PET-OMat-S (machine-learned potential) run on orthorhombic Fe3Co2Pd (Cmmm, #65) finished: bulk modulus K = 165 GPa
PET-MAD-S 1.6 (machine-learned potential) run on hexagonal CdCuPF (P-6m2, #187) finished: mean atomic volume = 17.4 Å³ per atom
DFT-PBE run on hexagonal silicon dioxide (SiO2) (P6_222, #180), under biaxial strain of +1% in the (0001) plane finished: average electron effective mass = 0.52 mₑ; vs experimental value: SiO2 (amorphous): electron mass = 0.5 m_e (film, tunnelling effective mass, thermally grown thin oxide, Fowler-Nordheim tunnelling)
PET-OMat-S (machine-learned potential) run on TlCuMnN2 (P-4m2) (remark: without LO-TO splitting) finished: maximum zone-center phonon frequency (no LO-TO splitting) = 530 cm^-1
DFT-r2SCAN run on orthorhombic ZrWC2 (Pmm2, #25), -2% strain applied along the [001] axis finished: a-axis length = 2.878 Å, unit cell dimension b = 3.091 Å, lattice constant c = 5.285 Å, D_calc = 10.56 g/cc, mean distance to the closest neighbouring atom = 2.218 Å, d_min(Zr–first shell) = 2.331 Å
PET-OMat-S (machine-learned potential) run on cubic CsKMoF6 (F-43m, #216), +1.6% strain applied along the [111] axis finished: mean atomic volume = 20.9 Å³ per atom
SevenNet-l3i5 (machine-learned potential) run on rhombohedral RuIrNiAl (R3m, #160) (remark: without LO-TO splitting) finished: maximum zone-center phonon frequency (no LO-TO splitting) = 365 cm^-1
DFT-PBEsol run on monoclinic Li2TaNbO6 (C2, #5) (remark: doubtful: it includes the strain energy of another functional's geometry) finished: E_form = -2.66 eV per atom
MACE-MPA-0 (machine-learned potential) run on Sc3InGa2N6 (Cm), +1.5% biaxial strain in the (001) plane finished: E_strained − E_unstrained = 4.014 meV atom⁻¹, mean in-plane stress (negative in compression) = 3.704 GPa
DFT-PBE run on LiBPbO4 (I-4) finished: minimum optical phonon frequency ω_min at the Γ point (imaginary modes negative) = 160.4 cm^-1, average ε∞ = 4.711, n_avg (long-wavelength limit, mean over directions) = 2.170
DFT-PBEsol run on monoclinic palladium diantimonide (PdSb2) (C2/c, #15) finished: D_calc = 7.841 g/cc, mean distance to the closest neighbouring atom = 2.595 Å, a-axis length = 7.298 Å, unit cell dimension b = 6.760 Å, lattice constant c = 6.785 Å, interaxial angle β in the conventional cell = 117.7 deg; vs experimental value: PdSb2 (pyrite, Pa-3): density = 8.625 g/cm³ (298 K)
DFT-r2SCAN run on tetragonal Pb5STe4 (I4/mmm, #139) finished: reciprocal of the direction-averaged inverse hole effective mass = 0.118 mₑ
DFT-PBEsol run on tetragonal CrWVO6 (P-42_1m, #113), under biaxial strain of +2.4% in the (001) plane finished: mean density of states in a window of roughly ±0.4 eV centred on EF = 0.372 states/eV per atom, spin polarization near the Fermi level = 36.66 %, maximum local spin moment = 2.708 μ_B, E_strained − E_unstrained = 13.88 meV atom⁻¹, mean in-plane stress (negative in compression) = 9.160 GPa
r2SCAN+D3(BJ) run on tetragonal Bi2OSeCl2 (P-4m2, #115) finished: calculated lowest direct bandgap = 1.780 eV
DFT-PBE run on trigonal Al2PAs (P3m1, #156), (0001)-plane biaxial strain: +3%, cell clamped out of plane finished: mean distance to the closest neighbouring atom = 2.452 Å, d_min(As–first shell) = 2.505 Å, longest As bond length in the first coordination shell = 2.513 Å
DFT-PBEsol run on simple cubic arsenic finished: mean atomic volume = 19.5 Å³ per atom; vs experimental value: As (R-3m): volume = 21.33 Å³/atom (78 K, diffraction)